Computed values

At the PBEsol level, Ca2Hf2Ni11Pd (#139) shows a formation energy per atom of -0.20 eV per atom.

According to PBEsol, Ag2AlMgSc4 (#166) has a formation energy per atom of -0.25 eV per atom.

According to LDA, CoFe3Si4 (#146) (remark: doubtful: it includes the strain energy of another functional's geometry) has a formation energy per atom of -0.71 eV per atom.

At the r²SCAN level, Co2Fe4Ni3Pt (#38) shows a formation energy per atom of -0.11 eV per atom.

At the LDA level, LaO4Sr (#12) (C2/m-type order, 54% pairs of dissimilar atoms) (remark: doubtful: it includes the strain energy of another functional's geometry) shows a formation energy per atom of -2.69 eV per atom.

According to r²SCAN, Co2In3Ni (#139) (I4/mmm-type order, 67% pairs of dissimilar atoms) (remark: doubtful: it includes the strain energy of another functional's geometry) has a formation energy per atom of 0.06 eV per atom.

At the r²SCAN+D3(BJ) level, ordered BeCl1.5I0.5 (#8) shows a formation energy per atom of -1.44 eV per atom.

At the r²SCAN+D3(BJ) level, Bi2Si3O9 (P63/m) shows a formation energy per atom of -2.51 eV per atom.

At the PBEsol level, MoRuSi (#62) shows a formation energy per atom of -0.43 eV per atom.

According to r²SCAN, Al5Ru6Ta (#65) has a formation energy per atom of -0.77 eV per atom.

According to HSE06, Ba2P2O7 (C2/m) has a formation energy per atom of -2.89 eV per atom.

At the OFR2 level, AgAlIrNb (#131) shows a formation energy per atom of -0.19 eV per atom.

According to PET-OMat-S (machine-learned potential), GePbSi3 (#44) has a formation energy per atom of 0.24 eV per atom.

According to SevenNet-0 (machine-learned potential), MoPt3S8 (#12) (remark: not the ground state; doubtful: it includes the strain energy of another functional's geometry) has a formation energy per atom of -0.38 eV per atom.

At the r²SCAN level, Ca2PdZn2 (#71) (remark: doubtful: it includes the strain energy of another functional's geometry) shows a formation energy per atom of -0.47 eV per atom.

At the LDA level, Pd3Ta (#59) shows a formation energy per atom of -0.52 eV per atom. In the lab, Pd3Ta (I4/mmm) shows a formation enthalpy of -144.4 kJ/mol (direct synthesis calorimetry at 1473 K).